Within DFT (PBE), Al₆VTa (space group Cmmm) is found to have a longitudinal wave velocity of the polycrystalline aggregate of 7.008 km s⁻¹, a transverse sound velocity vt of the polycrystalline aggregate of 4.352 km s⁻¹ and a Debye temperature derived from elastic moduli of 573.4 K.
Experimentally, unstrained ZnO (P63mc) has a transverse speed of sound of 2.86 km/s (298 K) and a Debye temperature of 414 K (calorimetric, T→0 limit from published cryogenic heat capacities). Experimentally, unstrained ZnO (hexagonal, point group 6mm, P63mc) has a longitudinal speed of sound of 6400 m/s, or 6.4 km/s (single crystal, extensional mode). Within DFT (PBEsol), wurtzite ZnO ((0001) in-plane biaxial strain of +1.2%) is found to have a longitudinal wave velocity of the polycrystalline aggregate of 5.838 km s⁻¹, a transverse sound velocity vt of the polycrystalline aggregate of 2.670 km s⁻¹ and a Debye temperature derived from elastic moduli of 392.1 K.
In the lab, unstrained CsAu (CsCl type, Pm-3m) shows a Debye temperature of 72 K (4.2 K, from recoil-free fraction relative to metallic Au, at 1 bar, 197Au Mössbauer spectroscopy). CsAu (space group Pm-3m) (+0.8% biaxial strain in the (110) plane) was studied in DFT (PBEsol), where its longitudinal wave velocity of the polycrystalline aggregate equals 1.816 km s⁻¹, its transverse sound velocity vt of the polycrystalline aggregate equals 1.028 km s⁻¹ and its Debye temperature derived from elastic moduli equals 102.9 K.
In the lab, unstrained ZnSe (F-43m) shows a longitudinal speed of sound of 4.58 km/s, a transverse speed of sound of 2.46 km/s and a Debye temperature of 276 K (calorimetric, T→0 limit from published cryogenic heat capacities). zinc-blende ZnSe (space group F4̄3m) ((001) in-plane biaxial strain of -2%) was studied in DFT (PBEsol), where its longitudinal wave velocity of the polycrystalline aggregate equals 4.463 km s⁻¹, its transverse sound velocity vt of the polycrystalline aggregate equals 2.281 km s⁻¹ and its Debye temperature derived from elastic moduli equals 271.8 K.
In experiments on Ag (Fm-3m), the longitudinal speed of sound is 3.65 km/s (isotropic), the transverse speed of sound is 1590 m/s (from measured elastic properties) and the Debye temperature is 225 K (fcc). face-centered cubic Ag was studied in PET-OMAD-S (machine-learned potential), where its longitudinal wave velocity of the polycrystalline aggregate equals 3.930 km s⁻¹, its transverse sound velocity vt of the polycrystalline aggregate equals 1.940 km s⁻¹ and its Debye temperature derived from elastic moduli equals 254.2 K.
Within DFT (PBE), Ge₅C₃ (space group P4̄3m) is found to have a longitudinal wave velocity of the polycrystalline aggregate of 6.683 km s⁻¹, a transverse sound velocity vt of the polycrystalline aggregate of 4.097 km s⁻¹ and a Debye temperature derived from elastic moduli of 547.7 K.
rock-salt MgS (space group Fm3̄m) (+2% uniaxial deformation along [001]) was studied in DFT (PBEsol), where its longitudinal wave velocity of the polycrystalline aggregate equals 7.385 km s⁻¹, its transverse sound velocity vt of the polycrystalline aggregate equals 4.465 km s⁻¹ and its Debye temperature derived from elastic moduli equals 565.2 K.
Within DFT (PBEsol), layered RhLiO₂ (space group R3̄m) (-0.8% uniaxial deformation along [112̄0]) is found to have a longitudinal wave velocity of the polycrystalline aggregate of 5.627 km s⁻¹, a transverse sound velocity vt of the polycrystalline aggregate of 2.845 km s⁻¹ and a Debye temperature derived from elastic moduli of 451.2 K.
Within DFT-LDA, ordered ZnTe₀.₇₅Se₀.₂₅ (space group P4̄3m) is found to have a longitudinal wave velocity of the polycrystalline aggregate of 4.039 km s⁻¹, a transverse sound velocity vt of the polycrystalline aggregate of 2.144 km s⁻¹ and a Debye temperature derived from elastic moduli of 241.9 K.
LuH₂ (space group Fm3̄m) (using the LaH₂ cell parameters) was studied in PET-OMat-S (machine-learned potential), where its longitudinal wave velocity of the polycrystalline aggregate equals 2.978 km s⁻¹, its transverse sound velocity vt of the polycrystalline aggregate equals 2.125 km s⁻¹ and its Debye temperature derived from elastic moduli equals 277.4 K.
As measured, unstrained NaNO2 (Imm2) has a Debye temperature of 302 K (single crystal, calorimetric, specific heat below about 4 K). Within DFT (PBEsol), NaNO₂ (space group Imm2) (under +1.5% shear between [010] and [100]) is found to have a longitudinal wave velocity of the polycrystalline aggregate of 4.409 km s⁻¹, a transverse sound velocity vt of the polycrystalline aggregate of 2.310 km s⁻¹ and a Debye temperature derived from elastic moduli of 325.3 K.
zinc-blende BeSe (space group F4̄3m) (+1.2% uniaxial deformation along [110]) was studied in DFT (PBEsol), where its longitudinal wave velocity of the polycrystalline aggregate equals 5.886 km s⁻¹, its transverse sound velocity vt of the polycrystalline aggregate equals 3.520 km s⁻¹ and its Debye temperature derived from elastic moduli equals 451.2 K.
L12 SnPt₃ (space group Pm3̄m) (P = 6 GPa) was studied in PET-OMAD-S (machine-learned potential), where its longitudinal wave velocity of the polycrystalline aggregate equals 4.156 km s⁻¹, its transverse sound velocity vt of the polycrystalline aggregate equals 1.937 km s⁻¹ and its Debye temperature derived from elastic moduli equals 259.9 K.
Within DFT (PBEsol), HgLiAs (space group F4̄3m) is found to have a longitudinal wave velocity of the polycrystalline aggregate of 3.403 km s⁻¹, a transverse sound velocity vt of the polycrystalline aggregate of 1.860 km s⁻¹ and a Debye temperature derived from elastic moduli of 224.9 K.
In experiments on Nb (Im-3m), the longitudinal speed of sound is 5100 m/s (bcc, 293 K), the transverse speed of sound is 2.1 km/s (polycrystal, 293 K) and the Debye temperature is 275 K (compiled low-temperature limit). body-centered cubic Nb was studied in DFT (PBEsol), where its longitudinal wave velocity of the polycrystalline aggregate equals 5.056 km s⁻¹, its transverse sound velocity vt of the polycrystalline aggregate equals 1.891 km s⁻¹ and its Debye temperature derived from elastic moduli equals 246.2 K.
As measured, NbN (hexagonal epsilon-NbN, P63/mmc) has a longitudinal speed of sound of 8.77 km/s (ceramic, 300 K, ultrasonic interferometry), a transverse speed of sound of 4.91 km/s (ceramic, 300 K, ultrasonic interferometry) and a Debye temperature of 738 K (ceramic, 300 K, from elastic constants, ultrasonic interferometry). NbN (space group P6₃mc) was studied in DFT (PBEsol), where its longitudinal wave velocity of the polycrystalline aggregate equals 6.695 km s⁻¹, its transverse sound velocity vt of the polycrystalline aggregate equals 2.686 km s⁻¹ and its Debye temperature derived from elastic moduli equals 386.7 K.
Within PET-OMAD-S (machine-learned potential), Na2O (space group Fm-3m) (at 7.5 GPa) is found to have a longitudinal wave velocity of the polycrystalline aggregate of 6.788 km s⁻¹, a transverse sound velocity vt of the polycrystalline aggregate of 3.631 km s⁻¹ and a Debye temperature derived from elastic moduli of 519.7 K.
When unstrained MgO (Fm-3m) is measured, the longitudinal speed of sound is 9.692 km/s, the transverse speed of sound is 6.04 km/s (isotropic average) and the Debye temperature is 950 K (from elastic constants, approximate value). B1 MgO ((001) in-plane biaxial strain of -1%) was studied in DFT (PBEsol), where its longitudinal wave velocity of the polycrystalline aggregate equals 9.685 km s⁻¹, its transverse sound velocity vt of the polycrystalline aggregate equals 5.991 km s⁻¹ and its Debye temperature derived from elastic moduli equals 937.4 K.
ordered KI₀.₅Cl₀.₅ (space group P4/mmm) was studied in DFT (PBEsol), where its longitudinal wave velocity of the polycrystalline aggregate equals 2.999 km s⁻¹, its transverse sound velocity vt of the polycrystalline aggregate equals 1.664 km s⁻¹ and its Debye temperature derived from elastic moduli equals 164.6 K.
In experiments on Ba (Im-3m), the longitudinal speed of sound is 2080 m/s (bcc, 293 K), the transverse speed of sound is 1.28 km/s and the Debye temperature is 110.5 K. Within PET-OMAD-S (machine-learned potential), Ba (space group Im3̄m) is found to have a longitudinal wave velocity of the polycrystalline aggregate of 1.882 km s⁻¹, a transverse sound velocity vt of the polycrystalline aggregate of 1.158 km s⁻¹ and a Debye temperature derived from elastic moduli of 98.20 K.
ZnSiN2 (space group R-3m) (+1% biaxial strain in the (11-20) plane) was studied in DFT (PBEsol), where its longitudinal wave velocity of the polycrystalline aggregate equals 8.145 km s⁻¹, its transverse sound velocity vt of the polycrystalline aggregate equals 4.417 km s⁻¹ and its Debye temperature derived from elastic moduli equals 714.3 K.
Within DFT (PBEsol), ordered GaAs₀.₂₅P₀.₇₅ (space group P4̄3m) is found to have a longitudinal wave velocity of the polycrystalline aggregate of 5.751 km s⁻¹, a transverse sound velocity vt of the polycrystalline aggregate of 3.359 km s⁻¹ and a Debye temperature derived from elastic moduli of 404.0 K.
Within DFT-LDA, AlCuTi (space group F4̄3m) is found to have a longitudinal wave velocity of the polycrystalline aggregate of 6.550 km s⁻¹, a transverse sound velocity vt of the polycrystalline aggregate of 3.616 km s⁻¹ and a Debye temperature derived from elastic moduli of 482.1 K.
ordered Hf₀.₇₅Zr₀.₂₅N (space group Pm3̄m) was studied in DFT (PBEsol), where its longitudinal wave velocity of the polycrystalline aggregate equals 6.449 km s⁻¹, its transverse sound velocity vt of the polycrystalline aggregate equals 3.712 km s⁻¹ and its Debye temperature derived from elastic moduli equals 544.8 K.